How well do first-principles methods describe Cs4Mn2PdF12 (I41/amd)?

Volume. Calculations give 18.53 Å³/atom with r2SCAN+U. Measurements give 18.65 Å³/atom (diffraction).